* antifluorite rubidium sulphide (Fm-3m), biaxially strained by +1.6% in the (001) plane: DFT (PBEsol) (remark: doubtful) hole mass (harmonic mean over directions) 2.443 m_e
* Sc2InN3 (I4/mmm), +1.5% biaxial strain in the (001) plane: r2SCAN+rVV10 volume 12 Å³ per atom
* CaCuSe2 (calcium copper selenide) (P4/mmm): DFT-LDA bulk modulus 60 GPa
* rock-salt RbBr (Fm-3m): r2SCAN+D4 theoretical band gap 4.9 eV [measured: band gap 7.2 eV]